DFT results

4H-ZnS [P63mc], +1% uniaxial strain along [0001] by HSE06@PBE => theoretical band gap 3.37 eV [expt.: unstrained ZnS (4H, P63mc): band gap 3.85 eV]
Pb4SnSe2Te3 [I4mm] by LC-ωPBE+SOC => theoretical band gap 2.38 eV
Sn2Hg2SeTe3 [R-3m] by HSE06 => theoretical band gap 0.00 eV
Zr2VNi4Si4 [Imm2] by WC => theoretical band gap 0.00 eV
Ta2Co2SiGe [Pm] by r2SCAN => theoretical band gap 0.00 eV
PbGeTeO6 [P-6c2] by HSE06 => theoretical band gap 3.61 eV
CoCu2Al4 [C2/m], +1% biaxial strain in the (001) plane by HISS => theoretical band gap 0.00 eV
Sc4Pt2PdCu [R-3m] by LDA => theoretical band gap 0.00 eV
Ga2Se2Te [I41md] by GW (G₀W₀@HSE06) => theoretical band gap 3.19 eV
Pt2S3 [R-3m], at 3 GPa by GFN1-xTB (tight binding) => theoretical band gap 0.00 eV
OF2 [Pnma], at 4 GPa by HSE06+D3(BJ) => theoretical band gap 5.03 eV
N [C2/c], at 2 GPa by HSE06+D3 => theoretical band gap 9.12 eV [expt.: N2 (Pa-3): optical gap 8.5 eV (film, 6 K, VUV absorption)]
AuHgF5 [C2/m] by optB86b-vdW => theoretical band gap 0.00 eV
La4Zn4Mg3In [Pm] by PBEsol => theoretical band gap 0.00 eV
rock-salt CdSe by HSE03 (remark: doubtful) => theoretical band gap 0.20 eV [expt.: CdSe (wurtzite, P63mc): band gap 1.75 eV (298 K)]
CoNi7B4 [Amm2], -1% uniaxial strain along [001] by r2SCAN => theoretical band gap 0.00 eV
AuCu4NiSn2 [Amm2] by LDA => theoretical band gap 0.00 eV
La3Ni2S6 [I4/mmm], -2.4% biaxial strain in the (001) plane by HSE06 => theoretical band gap 0.00 eV
Y2PdMn3In4 [P-4m2] by HSE12 => theoretical band gap 0.00 eV
CuAl2-type FeGe2, +3% shear strain between [110] and [001] by AM05+SOC => theoretical band gap 0.00 eV [expt.: unstrained FeGe2 (I4/mcm): band gap 0 eV (metallic, no gap)]
BaPbNCl [Pmm2], at 4.5 GPa by HSE06 => theoretical band gap 0.00 eV
NiAs-type MoN, +5.4% shear strain between [11-20] and [1-100] by PBEsol+DMFT => theoretical band gap 0.00 eV [expt.: unstrained MoN (phase not stated): band gap 0 eV (a metal, no gap)]
C4H16Cl6N2Pt [Immm], at 8 GPa by optB88-vdW => theoretical band gap 1.72 eV
HfZr3Mo2Si4 [Amm2], -1% biaxial strain in the (001) plane by r2SCAN => theoretical band gap 0.00 eV